formula  symmetry  system  functional  result  experiment
FeSi  P63/mmc  relaxed from the NiAs structure type  PBEsol  density 6.287 g/cm³; mean distance to the nearest neighbour 2.345 Å; lattice constant a 2.705 Å; lattice constant c 6.997 Å; shortest distance from Fe to another atom 2.345 Å  FeSi (cubic, P213): density = 6.1 g/cm³ (298 K)
Zr3Sn3N8  R-3m  -  PBEsol  density 6.623 g/cm³; mean distance to the nearest neighbour 2.105 Å; lattice constant a 6.388 Å; lattice constant c 15.79 Å; mean distance from the Sn site to its 6 nearest neighbours 2.198 Å  -
GaAs  P63/mmc  -  PBE  density 6.066 g/cm³; mean distance to the nearest neighbour 2.707 Å; lattice constant a 3.761 Å; lattice constant c 6.467 Å; shortest distance from Ga to another atom 2.707 Å  GaAs (cubic, F-43m): density = 5.32 g/cm³ (298 K)
PdCoGeSi  Pm  -  PBEsol  density 8.176 g/cm³; mean distance to the nearest neighbour 2.332 Å; lattice constant a 5.421 Å; lattice constant b 3.289 Å; lattice constant c 6.062 Å; β of the conventional cell 90.49 °  -
B20 MnSi  P213  biaxially strained by -0.75% in the (001) plane  PBEsol  density 6.240 g/cm³; mean distance to the nearest neighbour 2.252 Å; shortest distance from Mn to its first shell of neighbours 2.252 Å; longest distance from Mn to its first shell of neighbours 2.747 Å; strain normal to the (001) plane 0.441 %  unstrained MnSi (cubic, P213): density = 5.9 g/cm³
Sb2S5  C2/m  -  PBEsol  density 4.198 g/cm³; mean distance to the nearest neighbour 2.425 Å; lattice constant a 10.90 Å; lattice constant b 5.306 Å; lattice constant c 6.210 Å; β of the conventional cell 117.2 °  Sb2S5 (amorphous): density = 4.12 g/cm³
GaSb  P4/mmm  -  PBE  density 6.305 g/cm³; mean distance to the nearest neighbour 2.879 Å; lattice constant a 4.091 Å; lattice constant c 9.040 Å; mean distance from the Ga site to its 6 nearest neighbours 2.959 Å  GaSb (F-43m): density = 5.6137 g/cm³ (single crystal, 298 K)
wurtzite GaP  P63mc  -  PBEsol  density 4.163 g/cm³; mean distance to the nearest neighbour 2.351 Å; lattice constant a 3.832 Å; lattice constant c 6.318 Å; mean distance from the Ga site to its 4 nearest neighbours 2.354 Å  GaP (F-43m): density = 4.13 g/cm³ (theoretical density); GaP (P63mc): a = 3.839, c = 6.34 Å (nanostructure, powder X-ray diffraction)
TiHf2NbO8  Cmm2  -  r2SCAN  density 7.308 g/cm³; mean distance to the nearest neighbour 2.015 Å; lattice constant a 6.701 Å; lattice constant b 6.761 Å; lattice constant c 6.276 Å; mean distance from the Ti site to its 6 nearest neighbours 2.030 Å  -
Al4NAs3  Cmmm  -  PBE  density 4.423 g/cm³; mean distance to the nearest neighbour 2.320 Å; lattice constant a 7.221 Å; lattice constant b 10.04 Å; lattice constant c 3.589 Å; mean distance from the Al site to its 6 nearest neighbours 2.552 Å  -
Ca3NF3  Pm-3m  -  PBEsol  density 2.953 g/cm³; mean distance to the nearest neighbour 2.378 Å; lattice constant a 4.755 Å; mean distance from the Ca site to its 6 nearest neighbours 2.378 Å  -
GaSi11  Cm  -  PBEsol  density 3.443 g/cm³; mean distance to the nearest neighbour 2.476 Å; lattice constant a 14.49 Å; lattice constant b 4.879 Å; lattice constant c 5.250 Å; β of the conventional cell 100.3 °  -